Computed values

Task: estimate the PBEsol result for GeBi2S2Te2 in I-4m2.
Answer: calculated bandgap energy 0.00 eV

Q: What does PBEsol give for a 2D sheet of VCrCl₆ (-1% uniaxial strain in its plane, at right angles to a shortest lattice vector) (remark: doubtful: the gap is so narrow that the bands may be crossed or inverted)?
A: The calculated bandgap energy is 0.02 eV.

Task: estimate the LDA result for HfSiO₄ (hafnium(IV) silicate) in P2.
Answer: calculated bandgap energy 4.53 eV
Measurements on HfSiO4 (amorphous) find a band gap of 6.0 eV.

Task: estimate the PBE0@PBE result for K₂TaNbO₆ in P4/mmm.
Answer: calculated bandgap energy 4.24 eV
When KTa0.5Nb0.5O3 (alloy) is measured, the band gap is 3.6 eV.

Task: estimate the PBEsol+U result for TiNbO₄ in Cmmm.
Answer: calculated bandgap energy 0.00 eV

Task: estimate the PBE result for Cd6ZnSeTe6 in Cm.
Answer: calculated bandgap energy 0.54 eV

Q: What does r2SCAN give for wurtzite CdS in P63mc (+2% biaxial strain in the (10-10) plane, other dimensions held)?
A: The calculated bandgap energy is 1.38 eV.
When unstrained CdS (P63mc) is measured, the band gap is 2.42 eV.

Q: What does HSE06@PBE give for InAlS3 in R-3c?
A: The calculated bandgap energy is 2.29 eV.

Q: What does HSE06@PBE give for a 2D sheet of SnSb₂Te₄ (-1.5% biaxial strain in its plane)?
A: The calculated bandgap energy is 0.79 eV.

Q: What does PBE+D3 give for Zn₃Al₂Ge₃N₈ in Cmm2 (at 2.5 GPa)?
A: The calculated bandgap energy is 0.00 eV.

Task: estimate the r2SCAN+rVV10 result for Pb₃C₂Ge in Imm2.
Answer: calculated bandgap energy 0.00 eV

Q: What does LDA give for AgIn in P4/mmm (+3.6% biaxial strain in the (001) plane)?
A: The calculated bandgap energy is 0.00 eV.

Task: estimate the HSE06@PBE result for CuAu-ordered GaAlN2 in P-4m2.
Answer: calculated bandgap energy 4.17 eV

Q: What does LDA give for Pb2ZrSnO6 in R3m (at 7.5 GPa)?
A: The calculated bandgap energy is 2.88 eV.

Task: estimate the RPBE result for Sc2InN3 in Immm (-1.2% biaxial strain in the (001) plane).
Answer: calculated bandgap energy 1.09 eV

Task: estimate the PBE0@PBE result for Na₂CO₃ (disodium carbonate) in C2/m (-2.4% biaxial strain in the (001) plane).
Answer: calculated bandgap energy 6.48 eV